{"compound": "NpFe2Si2", "space_group": "No. 139", "system": "(001) in-plane biaxial strain of +4.5%", "method": "DFT (PBEsol)", "computed bandgap [eV]": 0.00}
{"compound": "Al2STe2", "space_group": "Imm2", "method": "HSEsol", "computed bandgap [eV]": 3.19}
{"compound": "Sc3AsSeS", "space_group": "Imm2", "system": "-0.5% biaxial strain in the (001) plane", "method": "hybrid DFT (HSE06)", "computed bandgap [eV]": 0.00}
{"compound": "HNiOCl", "space_group": "Cm", "system": "spins parallel", "method": "hybrid DFT (HSE06)", "computed bandgap [eV]": 4.36}
{"compound": "CrAu3", "space_group": "No. 221", "system": "↑↑↓ spin order", "method": "hybrid DFT (HSE06)", "computed bandgap [eV]": 0.00}
{"compound": "SnMo3SSe7", "space_group": "No. 6", "system": "using the VMo3SSe7 cell parameters", "method": "GFN1-xTB (tight binding)", "computed bandgap [eV]": 0.00}
{"compound": "NiHf", "space_group": "No. 166", "method": "hybrid DFT (HSE06)", "computed bandgap [eV]": 0.00}
{"compound": "Yb2CN2Cl2", "space_group": "No. 12", "method": "hybrid DFT (HSE06)", "remark": "4f levels left out", "computed bandgap [eV]": 6.16}
{"compound": "bismuthinite (Bi2S3)", "space_group": "Pnma", "method": "PBE0", "computed bandgap [eV]": 2.70, "measured": "band gap 1.3 eV (orthorhombic)"}
{"compound": "orthorhombic barium disilicide", "space_group": "No. 62", "system": "at 8 gigapascals", "method": "rMS-RPBEl", "computed bandgap [eV]": 0.65, "measured": "BaSi2 (Pnma) at ambient pressure: band gap 1.24 eV (diffuse reflectance)"}
{"compound": "GaAlSTeSe", "space_group": "No. 1", "system": "(100) in-plane biaxial strain of -1.5%", "method": "rSCAN", "computed bandgap [eV]": 2.34}
{"compound": "CdGa4Sb4Se", "space_group": "No. 160", "system": "(0001) in-plane biaxial strain of -1.6%", "method": "hybrid DFT (HSE06)", "computed bandgap [eV]": 0.82}